Calculated properties

rhombohedral strontium nitride chloride (Sr$_{2}$NCl) [#166], ε$_{biax}$ = +1% in the (0001) plane | GGA-PBEsol | calculated bandgap energy 1.79 eV
trigonal KTlBr$_{2}$ [#164] | HSE03 | calculated bandgap energy 3.94 eV
orthorhombic disilicon dinitride oxide (Si$_{2}$N$_{2}$O) [#36], P = 4 GPa | HSE06@PBE | calculated bandgap energy 6.82 eV
Cs2Pb2H3Br3 [Pmm2] | DFT-LDA | calculated bandgap energy 0.73 eV
trigonal ordered MgBr$_{1.5}$I$_{0.5}$ [#156], P = 1 GPa | HSE06@PBE | calculated bandgap energy 4.01 eV
hexagonal trisodium arsenide (Na$_{3}$As) [#194], at the lattice parameters of Na$_{3}$Sb | RPBE | calculated bandgap energy 0.00 eV
trigonal In$_{2}$Al$_{5}$BN$_{8}$ [#156] | HSE06@PBE | calculated bandgap energy 2.06 eV
trigonal HfVWN$_{3}$ [#156], P = 4.5 GPa | r2SCAN meta-GGA (remark: doubtful: the cell's symmetry or starting geometry may have kept it from a lower structure) | calculated bandgap energy 0.00 eV
hexagonal GeTiO$_{4}$ [#173] | HSE06 hybrid DFT | calculated bandgap energy 6.08 eV
rhombohedral Li$_{3}$Ni$_{3}$AgO$_{8}$ [#166], P = 5 GPa | GGA-PBE | calculated bandgap energy 0.00 eV
tetragonal zinc silicon diarsenide (ZnSiAs$_{2}$) [#122], at the lattice parameters of CdSiAs$_{2}$ | HSE06@PBE | calculated bandgap energy 1.00 eV; vs observed: unstrained ZnSiAs2 (chalcopyrite, I-42d): band gap 1.7 eV (298 K)
TeO3 [R-3c], at 5 GPa | r²SCAN+rVV10 | calculated bandgap energy 2.21 eV; vs observed: TeO3 (R-3c) at ambient pressure: band gap 3.1 eV (reanalysis of a published diffuse reflectance spectrum)
rhombohedral PdAu [#166], ε$_{biax}$ = +3.6% in the (10-10) plane | GGA-PBE | calculated bandgap energy 0.00 eV
Sr2TiSnO6 [I4/m] | GGA-PBEsol | calculated bandgap energy 3.05 eV
monoclinic GeSiN$_{2}$O [#8], ε$_{biax}$ = -0.5% in the (001) plane | HSE03 | calculated bandgap energy 4.92 eV
anatase-type zirconium(IV) oxide | GW (G0W0@PBE) | calculated bandgap energy 5.57 eV; vs observed: ZrO2 (P21/c): band gap 5.5 eV
PbSb2O6-type SrSb2O6 [P-31m] | GGA-PBE | calculated bandgap energy 2.29 eV; vs observed: band gap 5.0 eV (powder, optical)
In2GaS3 [Immm], +1.5% biaxial strain in the (001) plane | r2SCAN meta-GGA | calculated bandgap energy 0.00 eV
tetragonal lutetium orthotantalate (LuTaO$_{4}$) [#115] | GGA-PBEsol | calculated bandgap energy 2.00 eV
cubic K$_{2}$GaBO$_{4}$ [#216] | HSE06@PBE | calculated bandgap energy 5.24 eV
BaRh2P2 [I4/mmm] | DFT-LDA | calculated bandgap energy 0.00 eV; vs observed: band gap 0 eV (a metal, no gap)
orthorhombic ZnHgSeTe [#25], ε$_{biax}$ = +1% in the (100) plane | GGA-PBE | calculated bandgap energy 0.00 eV
monoclinic GeSn$_{2}$N$_{4}$ [#6], P = 6 GPa | GGA-PBE | calculated bandgap energy 0.65 eV
monoclinic LiFeS$_{2}$O$_{8}$ [#12] | PBEsol0 | calculated bandgap energy 3.83 eV